formula & symmetry & functional & result & measured \\
\hline
rock-salt SrO & Fm-3m & HSEsol & enthalpy of formation -2.86 eV atom⁻¹ & formation enthalpy -592 kJ/mol, or -3.068 eV/atom (NaCl type, 298 K) \\
hexagonal Eu$_{9}$MgB$_{20}$O$_{41}$S$_{2}$ & P6$_{3}$/m & r2SCAN, at 300 K with vibrations & V/N 10.3 Å3/atom & - \\
C15 YRh$_{2}$ & - & vdW-DF2 & V/N 19.3 Å3/atom & volume 17.29 Å³/atom (diffraction) \\
cubic indium arsenide & F-43m & DFT-r2SCAN & G (polycrystalline average) 28.8 GPa; effective isotropic Young modulus Y 73.9 GPa; Poisson's ratio (polycrystalline average) 0.285; second-order elastic constant C$_{11}$ 82.3 GPa; second-order elastic constant C$_{12}$ 45.0 GPa; second-order elastic constant C$_{13}$ 45.0 GPa & shear modulus 28 GPa, Young's modulus 76 GPa (polycrystal), Poisson's ratio 0.3, C11 83.3 GPa, C12 45.3 GPa (cubic, 298 K) \\
monoclinic WAl$_{4}$ & Cm & DFT (LDA) & enthalpy of formation -0.16 eV atom⁻¹ & - \\
hexagonal LaBr3 & P63/m & HSEsol & calculated electronic band gap 4.56 eV & optical gap 5.4 eV (10 K, synchrotron luminescence excitation spectra) \\
ZrPd & Cmcm & DFT (LDA) & enthalpy of formation -0.68 eV atom⁻¹ & ZrPd (Cm): formation enthalpy -122.6 kJ/mol (high-temperature mixing calorimetry at 1400 K) \\
cubic iridium triarsenide & Im-3 & PBE0 & compression modulus 153 GPa & bulk modulus 150 GPa (skutterudite) \\